DFT results

* ordered Li₂Si₀.₅Ge₀.₅O₃ [Cm]: LDA cell volume per atom 10 Å^3/atom
* AlTaO₄ (aluminium tantalate) [P2/c]: PBE cell volume per atom 10 Å^3/atom; vs experiment: AlTaO4 (C2/m): volume 11.73 Å³/atom (diffraction)
* ordered Hf₀.₅Zr₀.₅O₂ [C2/m]: rev-vdW-DF2 cell volume per atom 14 Å^3/atom
* ordered GeS₀.₅Se₀.₅ [Pmc2₁]: rev-vdW-DF2 cell volume per atom 22 Å^3/atom